Simulation summary

hcp Ru (P63/mmc) / vdW-DF3-opt1 / V/N 13.5 Å³/atom; vs experiment: volume = 13.55 Å³/atom (diffraction)
tetragonal LaTeSe₂O (P4/nmm, no. 129) / SevenNet-l3i5 (machine-learned potential) / V/N 24.3 Å³/atom
indium antimonide-I, -1.2% [001] uniaxial strain / r2SCAN meta-GGA / V/N 35.1 Å³/atom; vs experiment: unstrained InSb (F-43m): volume = 34.12 Å³/atom (diffraction)
SrSnH6 (Fm-3m) / r2SCAN meta-GGA / V/N 18.8 Å³/atom
tetragonal BaSrF₂Br₂ (P4mm, no. 99) / r2SCAN meta-GGA / V/N 23.7 Å³/atom
monoclinic BaSrV₂O₇ (C2, no. 5) / vdW-DF2 / V/N 18.4 Å³/atom
rhombohedral Ti₂GaB₆ (R-3m, no. 166) / r2SCAN meta-GGA / V/N 8.7 Å³/atom
tetragonal TiMoGe (P4/nmm, no. 129) / PET-OMAD-S (machine-learned potential) / V/N 15.1 Å³/atom
Mn (R-3m), -2% biaxial strain in the (0001) plane / MEAM (force field) / V/N 12.2 Å³/atom; vs experiment: unstrained Mn (I-43m): volume = 12.21 Å³/atom (298 K, diffraction)
monoclinic ordered Ge₀.₅Si₁.₅C₃ (Cm, no. 8) / DFT-LDA / V/N 9.6 Å³/atom
RbCuSe (P63/mmc) / DFT-LDA / V/N 24.0 Å³/atom
trigonal LaY₂NC₂ (P-3m1, no. 164), ε_biax = +2% in the (0001) plane / PET-OMAD-S (machine-learned potential) / V/N 17.0 Å³/atom
tetragonal Al₂PBi (I-42d, no. 122), +1.5% [001] uniaxial strain / PET-OMat-S (machine-learned potential) / V/N 26.3 Å³/atom
orthorhombic ZrNiGeSi (Pmn2₁, no. 31) / HSE12s / V/N 14.9 Å³/atom
tetragonal SrLa₂Ga₃ (P4/mmm, no. 123) / PET-OMat-S (machine-learned potential) / V/N 27.9 Å³/atom
tetragonal CaCdGe (P4/nmm, no. 129) / HISS+SOC / V/N 23.9 Å³/atom
monoclinic K₂InCl₅ (C2, no. 5) / HSE06 hybrid DFT / V/N 36.1 Å³/atom
cubic CuZn₃Te₄ (P-43m, no. 215) / r2SCAN meta-GGA / V/N 27.6 Å³/atom
trigonal ordered Sn₀.₅Ge₁.₅C (P3m1, no. 156), at a pressure of 5 GPa / PET-MAD-S 1.6 (machine-learned potential) / V/N 16.1 Å³/atom
monoclinic zirconia (C2/m, no. 12) / DFT-LDA / V/N 14.5 Å³/atom; vs experiment: ZrO2 (P21/c): volume = 11.88 Å³/atom (diffraction)
monoclinic C₂HgN₂S₂ (P2₁/c, no. 14) / BEEF-vdW / V/N 22.8 Å³/atom; vs experiment: C2HgN2S2 (C2/m): volume = 20.12 Å³/atom (diffraction)
hexagonal LuSH (P-6m2, no. 187) / DFT (PBEsol) / V/N 13.5 Å³/atom
KNa2TlBr4 (P2/m) / PET-OMat-S+D3(BJ) (machine-learned potential) / V/N 30.6 Å³/atom
rhombohedral KHBr₂ (R-3m, no. 166) / DFT (PBEsol) / V/N 35.9 Å³/atom
tetragonal Mg₂HfZr₇Zn₂ (I4mm, no. 107), +3% [001] uniaxial strain / r²SCAN+SOC / V/N 21.9 Å³/atom
tetragonal SrMgAu₂Sn (I-4m2, no. 119) / SevenNet-0 (machine-learned potential) / V/N 24.9 Å³/atom
trigonal Pt₂Zn₂Ge (P-3m1, no. 164) / r2SCAN meta-GGA / V/N 16.3 Å³/atom
tetragonal LaGa₃Al₄ (P4/mmm, no. 123) / r2SCAN meta-GGA / V/N 19.9 Å³/atom
trigonal In₄Ga₂P₃As₃ (P3m1, no. 156), at a pressure of 1 GPa / r2SCAN meta-GGA / V/N 24.8 Å³/atom
tetragonal aluminum phosphide (P4₂/mnm, no. 136), ε_biax = -1.5% in the (100) plane / r2SCAN meta-GGA / V/N 21.2 Å³/atom
ZnAl2O4 spinel (Fd-3m) / r2SCAN meta-GGA / V/N 9.4 Å³/atom; vs experiment: volume = 9.44 Å³/atom (diffraction)
TiMoC (Pmn21) / r2SCAN meta-GGA / V/N 12.5 Å³/atom